With DFT-r2SCAN, we obtain for Mo₃BaTe₃ in #176 a calculated band gap of 0.00 eV.

Calculations on Li2ZnCl4 in Fd-3m with r2SCAN+rVV10 yield a calculated band gap of 4.96 eV.

With DFT-HSE06, we obtain for SrRaAs₂ in #187 a calculated band gap of 0.55 eV.

Calculations on Sn₃SeS₂ in #4 with DFT-HSE06 yield a calculated band gap of 1.52 eV.

With DFT-r2SCAN, we obtain for BiGaO3 in Pm a calculated band gap of 2.61 eV.

Calculations on SnBa₂ in #225 with DFT-HSE06 yield a calculated band gap of 0.53 eV.

With DFT-HSE06, we obtain for GaInS₂ in #186 a calculated band gap of 2.06 eV.

Calculations on AlTaHfC in #187 with DFT-r2SCAN yield a calculated band gap of 0.00 eV.

With DFT-r2SCAN, we obtain for Ti36Al20N21 in P3m1 a calculated band gap of 0.00 eV.

With DFT-HSE06, we obtain for Ca3Lu2Ge3O12 in Ia-3d a calculated band gap of 5.16 eV.

With DFT-r2SCAN, we obtain for zinc gallate in #74 a calculated band gap of 2.08 eV.

Calculations on NaAl(TeO3)F2 in P21/c with DFT-HSE06 yield a calculated band gap of 5.05 eV.

Calculations on SnSrSiS₄ in #40 with DD-RSH-CAM with spin-orbit coupling yield a calculated band gap of 2.71 eV.

Calculations on Sb₃S₄Cl in #12 with DFT-HSE06 yield a calculated band gap of 0.50 eV.

With GW (G0W0@r2SCAN), we obtain for RbB₅C in #6 a calculated band gap of 2.20 eV.

Calculations on RhSeCl in #186 with DFT-HSE06 yield a calculated band gap of 2.37 eV. In the lab, it shows a band gap of 1.4 eV (powder, 295 K, transmission EELS onset).

Calculations on gamma-stannous fluoride in #92 with DFT-HSE06 yield a calculated band gap of 4.20 eV.

Calculations on ZrSc₂O₅ in #2 with DFT (LDA) yield a calculated band gap of 3.71 eV.

Calculations on TiGe in Pnma with DFT-r2SCAN yield a calculated band gap of 0.00 eV.

With DFT-HSE06, we obtain for Al₂BiTe₂ in #164 a calculated band gap of 0.51 eV.

With r2SCAN+rVV10, we obtain for TiLi₂Br₆ in #162 a calculated band gap of 1.41 eV.

With DD-r2SCANH with spin-orbit coupling, we obtain for RuAsP in Pmn21 a calculated band gap of 0.81 eV. As measured, RuAsP (phase not stated) has a band gap of 0.8 eV.

With DFT-r2SCAN, we obtain for ZrLi₂Rb₂Te₄ in #132 a calculated band gap of 1.87 eV.

Calculations on Li4HgSb2 in R-3m with r2SCAN+rVV10 yield a calculated band gap of 0.00 eV.